Simulation summary

We ran HSEsol on AgCuSe2SiTe2Zn in C2, No. 5 and found that its volume is 24.7 A^3/atom.

We ran WC on zinc on the aluminum site (12-fold site) in Al5RhZr in P4/mmm, No. 123 (dopant: Zn, 10%) and found that its DOS near EF (about ±0.4 eV) is 0.271 states/eV per atom.

We ran HSE06 on Au5In(110) in P2/m, No. 10 (t_film = 8.5 Å) (remark: doubtful: it includes the strain energy of another functional's geometry) and found that its surface energy γ is 0.80 J m⁻².

We ran PBEsol on gallium on the tin site in PSe3Sn in P21/c, No. 14 (1 in every 8 substituted) and found that its substitutional energy is 0.88 eV.

We ran HSE06 on a neutral antimony vacancy defect (site 1 of 7) in Ga6InSb7 in P1, No. 1 (28-atom cell, chemical potentials of the pure elements) (remark: doubtful: it includes the strain energy of another functional's geometry) and found that its formation energy E_f is 3.05 eV.

When a neutral iridium vacancy defect in Ir4Ni5 in I4/mmm, No. 139 (supercell of 27 atoms, under nickel-rich conditions) is calculated with PET-OMat-S (machine-learned potential), the formation energy E_f is 2.00 eV.

We ran HSE06 on a neutral phosphorus-on-arsenic antisite defect (site 3 of 4) in ordered GaP0.375As0.5Sb0.125 in Pm, No. 6 (32-atom cell, chemical potentials of the pure elements) (remark: doubtful: it includes the strain energy of another functional's geometry) and found that its formation energy E_f is -0.08 eV.

When a (001) film of Au2Ga5 (about 10 Å thick (on the ordered crystal's own axes)) is calculated with r2SCAN, the DOS near EF (about ±0.2 eV) is 0.301 states/eV per atom.

When HfMoN2 in Pnma, No. 62 is calculated with PBEsol, the DOS near EF (about ±0.4 eV) is 0.266 states/eV per atom.

When a neutral P-on-Al antisite (6-fold site) in Ba5Al5P in P-6m2 (44-atom cell, from the pure elements) is calculated with HSE06 (remark: doubtful: it includes the strain energy of another functional's geometry), the formation energy E_f is -0.24 eV.

When lanthanum on the strontium site in double perovskite CoMoO6Sr2 in I4/m, No. 87 (1 in every 6 substituted) is calculated with r2SCAN (remark: not the ground state), the substitutional energy is -1.44 eV.

When Al3CuGe2Y3 in P-62m, No. 189 is calculated with r2SCAN, the DOS near EF (about ±0.2 eV) is 0.421 states/eV per atom.

When a neutral H vacancy in BaHAt in P4/nmm (24-atom cell) is calculated with r2SCAN, the total spin moment per cell is 1 μ_B and the largest atomic spin magnetic moment is 0.039 μ_B.

When Ba2Rh(11-20) in P-3m1, No. 164 (t_film = 11.1 Å) is calculated with r2SCAN, the vacuum work function is 2.18 eV.

When Cl4Mg4SeTe in C2/m, No. 12 is calculated with MACE-MPA-0+D3(BJ) (machine-learned potential), the polycrystalline shear modulus in the Voigt-Reuss-Hill approximation is 18.50 GPa, the modulus of elasticity (Hill average) is 44.05 GPa, the highest zone-center phonon frequency of the computed cell is 314.9 cm^-1, the enthalpy of mixing ΔH_mix from the P-3m1 end members Mg2TeCl2 and Mg2SeCl2 is 19.97 meV atom⁻¹ and the Poisson's ratio (Voigt–Reuss–Hill average) is 0.190.

When a neutral Co vacancy (8-fold site) in Fe4Co3Ni in Pmmm (32-atom cell) is calculated with optB88-vdW, the DOS near EF (about ±0.4 eV) is 0.996 states/eV per atom, the DOS spin polarization near EF is -66.51 %, the total spin moment per cell is 63.9 μ_B and the largest atomic spin magnetic moment is 2.694 μ_B.

When a (100) film of Pt4Ni5 (about 8 Å thick ({110} on the underlying cubic axes), with Co for the outermost Ni) is calculated with PBEsol, the mean nearest-neighbor separation is 2.444 Å, the vertical height h between the lowest and highest atoms is 6.554 Å and the dNN between a substituted site and the rest of the film is 2.367 Å.

When RuTi2(010) in Cmcm, No. 63 (t_film = 13.2 Å) is calculated with vdW-DF-cx (remark: doubtful: it includes the strain energy of another functional's geometry), the surface energy γ is 2.75 J m⁻².

When SeSnTe(110) in Pnma, No. 62 (t_film = 7.8 Å) is calculated with vdW-DF3-opt2, the DOS near EF (about ±0.2 eV) is 0.402 states/eV per atom.

When AgPdY2(110) in P4/mmm, No. 123 (t_film = 5.0 Å) is calculated with HISS (remark: doubtful: it includes the strain energy of another functional's geometry), the surface energy γ is 0.99 J m⁻².

We ran HSE06 on a neutral aluminum-on-boron antisite defect (site 4 of 4) in AlAs2B4P3 in R3m, No. 160 (70-atom cell, chemical potentials of the pure elements) (remark: doubtful: it includes the strain energy of another functional's geometry) and found that its formation energy E_f is -0.36 eV.

We ran r2SCAN on CuPZr3 in Cmcm, No. 63 and found that its volume is 19.7 A^3/atom.

We ran r²SCAN+SOC on F6Hg2TlW(010) in Immm, No. 71 (t_film = 7.8 Å) and found that its surface energy γ is 0.09 J m⁻².

We ran vdW-DF-cx on a neutral indium vacancy defect in InIrO4 in I41md, No. 109 (24-atom cell, chemical potentials of the pure elements) and found that its formation energy E_f is 5.55 eV.

When a neutral titanium vacancy defect in Cu4RhTi in F-43m, No. 216 (24-atom cell, chemical potentials of the pure elements) is calculated with PET-OMat-S (machine-learned potential), the formation energy E_f is 3.27 eV.

When Mg2O3Zn(010) in Cmmm, No. 65 (t_film = 12.7 Å) is calculated with WC (remark: doubtful: it includes the strain energy of another functional's geometry), the surface energy γ is 1.05 J m⁻².

We ran r2SCAN on Ca2In3O8Sc in Cm, No. 8 and found that its calculated E_gap is 3.05 eV.

When Al2GaIn3N6 in C2, No. 5 is calculated with PET-OMat-S+D3(BJ) (machine-learned potential), the volume is 13.0 A^3/atom.

We ran HSE06 on AlCaN3Si(100) in P21, No. 4 (t_film = 9.8 Å) and found that its calculated E_gap is 3.30 eV. Experiment gives bulk AlCaN3Si (alloy, Cmc21) a band gap of 5.0 eV.

When a (100) film of P4Pd2Sr (thickness ≈ 10 Å, indices referred to the ordered cell) is calculated with PBEsol, the DOS near EF (about ±0.2 eV) is 0.198 states/eV per atom.

We ran HSE06 on Al2NbRhRu2(110) in P4mm, No. 99 (t_film = 6.5 Å) (remark: doubtful: it includes the strain energy of another functional's geometry) and found that its surface energy γ is 2.33 J m⁻².

When a neutral indium-on-antimony antisite defect in ordered InP0.25As0.25Sb0.5 in P-4m2, No. 115 (32-atom cell, chemical potentials of the pure elements) is calculated with PBEsol (remark: doubtful), the formation energy E_f is 1.26 eV.